First-principles data

In3PSb2 (P3m1) | r²SCAN+SOC (remark: doubtful: it includes the strain energy of another functional's geometry) | formation energy: -0.24 eV per atom
Mo4 N5 Y1 (P4/mmm) | DFT-PBEsol | lattice constant a: 7.324 Å | lattice constant c: 3.273 Å | density: 5.133 g/cm³ | mean distance to the nearest neighbour: 1.930 Å | shortest distance from Mo to its first shell of neighbours: 1.881 Å | longest distance from Mo to its first shell of neighbours: 1.941 Å
Bi2 Mg1 O6 Sn1 (R3) | DFT (LDA) | formation energy: -2.01 eV per atom
Hf2 Li6 O7 (C2/c), -3% biaxial strain parallel to (001) | DFT-PBE | volume: 10.0 Å³ per atom
wurtzite ZnS (P63mc), uniaxial strain ∥ [11-20]: +2.4% | PW91 | lowest optical phonon at the zone centre (negative if imaginary): 67.79 cm⁻¹
C3 Ge3 Si4 Ta2 (P3m1) | rSCAN | density of states within about 0.4 eV of the Fermi level: 0.307 states/eV per atom
GePN3 (Amm2) | MACE-MPA-0 (machine-learned potential) | lowest optical phonon at the zone centre (negative if imaginary): 112.0 cm⁻¹
C1 W1 Zr1 (P3m1), -2.25% biaxial strain parallel to (11-20) | CHGNet 0.3.0 (machine-learned potential) | volume: 14.2 Å³ per atom
Ba1 Cr4 O8 (R-3) | PBE+U | lattice constant a: 5.096 Å | lattice constant c: 23.18 Å
Cs1 Li1 N2 Sn1 (P-4m2), +1% biaxial strain parallel to (001), zero out-of-plane strain | DFT-PBEsol | mean distance to the nearest neighbour: 2.311 Å | shortest distance from Cs to its first shell of neighbours: 3.081 Å | longest distance from Cs to its first shell of neighbours: 3.782 Å
CdHgBe3Se5 (Imm2) | DFT-PBE | mean electron effective mass: 0.14 electron masses
ordered Si0.5Ge0.5 (P21/m), +2.4% biaxial strain parallel to (001) | CHGNet 0.3.0 (machine-learned potential) | energy relative to the unstrained cell: 3.839 meV/atom | mean in-plane stress, positive in tension: 1.133 GPa
I1 Li1 O6 Pb2 (Fm-3m), -1.5% biaxial strain parallel to (111) | PET-MAD-S 1.6 (machine-learned potential) | volume: 12.6 Å³ per atom
N1 O1 Ta1 (C2/m), +3% biaxial strain parallel to (001) | HSE06@PBE | computed band gap: 3.47 eV [lab value: unstrained N1 O1 Ta1 (C2/m): band gap 2.03 eV (powder, optical)]
C1 N1 Na1 O1 (R3m) | DFT (LDA) | static dielectric constant: 4.1
Sr2HfSnO6 (I4/m), -3% uniaxial strain along [110], other dimensions held | DFT-PBE | computed smallest direct gap: 4.179 eV